According to PET-OMat-S (machine-learned potential), monoclinic ordered Si0.5Sn0.5 (Cm) (at 1.5 GPa) has a minimum optical phonon frequency ω_min at the Γ point (imaginary modes negative) of 50.90 cm^-1. According to r2SCAN, hexagonal As1 Ni1 Ti1 (P63/mmc) (remark: doubtful: it relaxed to a cell whose proportions differ from the given one's by over 8%; without LO-TO splitting) has an ω_max(Γ) of 349 cm^-1. At the LDA level, tetragonal Co1 Lu1 Si1 (P4/nmm) shows a computed energy gap of 0.00 eV. As measured, unstrained Fe3Al (Fm-3m) has a band gap of 0 eV (metallic, no gap). At the LAK level, D03-ordered triiron aluminide (+2.4% biaxial strain in the (111) plane) shows a computed energy gap of 0.00 eV. At the r2SCAN level, cubic As1 Hf1 Rh1 (F-43m) (on the lattice of TiRhAs) shows an average nearest-neighbor distance of 2.536 angstrom and a Hf-site bond length averaged over the 4 nearest neighbours of 2.536 angstrom. In the lab, ScCuO2 (P63/mmc) shows a volume of 12.77 Å³/atom (100 K, diffraction). According to LDA, 2H-ScCuO2 (P63/mmc) has a volume per atom of 12.2 Å^3/atom. As measured, unstrained Cd0.5Zn0.5Se (alloy, F-43m) has a band gap of 2.1 eV (experimental value quoted from Adachi's 2009 compilation). According to GLLB-SC, rhombohedral ordered Cd0.5Zn0.5Se (R3m) (+1% biaxial strain in the (0001) plane) has a computed smallest valence-to-conduction band gap at the same k-point of 1.517 eV. According to LDA, cubic Ir1 Mg1 Ru1 Ti1 (F-43m) (-1% biaxial strain in the (111) plane) has a computed energy gap of 0.00 eV.